Calculated properties

In2SeS in Cm by r2SCAN+D3(BJ) (remark: doubtful: two programs disagree under rev-vdW-DF2) → c 4.643 Å
TaRb2Cl3F in No. 71 by SCAN+rVV10 → density of states N(E) averaged over approximately EF ± 0.2 eV 0.603 states/eV per atom
LaNbSi3 in P63/mmc by v2-sregTM → theoretical band gap Eg 0.00 eV
Al3GaN3As in No. 6, +1.6% uniaxial deformation along [100] by r2SCAN+D4 → V/N 13.1 Å³/atom
Y2B in No. 166 by GGA-PBEsol → formation energy from the elements 0.05 eV atom⁻¹
SnIn2AgAu2 in No. 115 by PET-OMAD-S (machine-learned potential) → C44 3.85 GPa, Voigt-Reuss-Hill Poisson ratio ν_VRH 0.452, vL (polycrystal) 2.835 km s⁻¹, shear sound speed (polycrystalline) 0.835 km s⁻¹, Debye temperature derived from elastic moduli 100.3 K
InTi3 in No. 139, +1% uniaxial deformation along [001] by HSE (remark: without LO-TO splitting) → highest optical phonon frequency at Γ 285 cm⁻¹
LaPd4Pt in Cmmm by GGA-PBEsol → density of states N(E) averaged over approximately EF ± 0.2 eV 0.727 states/eV per atom, G_VRH 61.06 GPa, polycrystalline Young's modulus (Hill) 162.6 GPa, direction-averaged Drude plasma frequency 4.429 eV, directionally averaged resistivity–mean free path product 11.10 10⁻¹⁶ Ω m², Voigt-Reuss-Hill Poisson ratio ν_VRH 0.331
Hf2FeLiO6 in No. 146 by GGA-PBEsol → C44 48.07 GPa, maximum atom-resolved spin moment 3.893 Bohr magnetons, Voigt-Reuss-Hill Poisson ratio ν_VRH 0.311, vL (polycrystal) 5.362 km s⁻¹, shear sound speed (polycrystalline) 2.807 km s⁻¹, Debye temperature derived from elastic moduli 417.0 K
GaAl3As4 in P-43m, +3% biaxial strain in the (001) plane, other dimensions held by HSE → theoretical band gap Eg 1.60 eV; vs lab value: unstrained Ga0.25Al0.75As (alloy, F-43m): band gap 2.0 eV (300 K, indirect, Schottky barrier photoresponse)
Rh2Ru7 in No. 162 by GGA-PBEsol (remark: without LO-TO splitting) → highest optical phonon frequency at Γ 242 cm⁻¹
zinc-blende SiGe in F-43m, at 3 GPa by r²SCAN → Voigt-Reuss-Hill Poisson ratio ν_VRH 0.223, vL (polycrystal) 6.768 km s⁻¹, shear sound speed (polycrystalline) 4.041 km s⁻¹, Debye temperature derived from elastic moduli 485.7 K
GaCuMg2S4 in No. 121 by GGA-PBEsol → isotropically averaged refractive index n(λ → ∞) 2.433
In2Al5As5Bi2 in No. 160 by PET-MAD-S 1.6 (machine-learned potential) → G_VRH 28.20 GPa, polycrystalline Young's modulus (Hill) 72.60 GPa, C11 100.2 GPa, C12 37.25 GPa, C13 30.32 GPa, C33 115.4 GPa
rock salt ZnS in No. 225 by DFT-LDA (remark: without LO-TO splitting) → highest optical phonon frequency at Γ 122 cm⁻¹; vs lab value: ZnS (F-43m): highest zone-centre phonon 276.9 cm⁻¹ (inelastic neutron scattering at room temperature)
ordered In0.4Ga0.4Al0.2P in No. 44 by GFN1-xTB (tight binding) (remark: without LO-TO splitting) → highest optical phonon frequency at Γ 391 cm⁻¹
zinc blende GaP in No. 216 by rMGGAC → theoretical band gap Eg 2.18 eV; vs lab value: band gap 2.24 eV (sphalerite, 298 K)
AuAgBaF6 in No. 5 by HSE (remark: doubtful: this method may have relaxed the cell to another structure than the given one) → lowest ω_opt(Γ) (< 0 if imaginary) 32.49 cm⁻¹
K2SBr6 in No. 225 by HLE17 (remark: doubtful) → harmonic average of the effective mass of holes over crystal directions 1.482 m_e
GaZnTiTa in No. 119, constrained to the ZrTiZnGa lattice by r²SCAN → ρph(300 K) in the ab plane 23.01 μΩ cm, phonon resistivity ρph parallel to c at room temperature 70.66 μΩ cm, electron-phonon coupling parameter 0.489, mean free path le of conduction electrons at room temperature 4.626 nm
AgYSe2 in No. 164 by RPA@r2SCAN → formation energy from the elements -1.40 eV atom⁻¹
9R Cu by GGA-PBEsol → V/N 11.4 Å³/atom; vs lab value: Cu (Fm-3m): volume 11.49 Å³/atom (180 K, diffraction)
Ba2V2O7 in C2/m by r2SCAN+D3(BJ) → V/N 18.0 Å³/atom
Mo2WSe2Te4 in No. 156, under biaxial strain of +1% in the (0001) plane by SCAN+rVV10 → V/N 24.7 Å³/atom
SrCaNBr in P-3m1 by SG4 (remark: without LO-TO splitting) → highest optical phonon frequency at Γ 458 cm⁻¹
PbClI in No. 2 by DFT-LDA → V/N 32.8 Å³/atom
Rh3P3I5Cl in P31m by rVV10 → formation energy from the elements -0.56 eV atom⁻¹
Ni2As2O7 in C2/m, at 15 GPa by GGA-PBEsol → lowest ω_opt(Γ) (< 0 if imaginary) -118.5 cm⁻¹
AuBaGe2 in No. 166 by PET-OMat-S (machine-learned potential) → C44 30.51 GPa, Voigt-Reuss-Hill Poisson ratio ν_VRH 0.294, vL (polycrystal) 3.191 km s⁻¹, shear sound speed (polycrystalline) 1.722 km s⁻¹, Debye temperature derived from elastic moduli 194.3 K
CS2 in No. 64, P = 3 GPa by rev-vdW-DF2 → theoretical lowest direct bandgap 2.156 eV
Mg5SeTe4 in I-4m2, -3% biaxial strain in the (001) plane, other dimensions held by GGA-PBEsol → strain energy 15.95 meV atom⁻¹, average of the two in-plane principal stresses (tension taken as positive) -2.819 GPa
Au3Na3H4F2 in No. 8 by vdW-DF2 → V/N 16.5 Å³/atom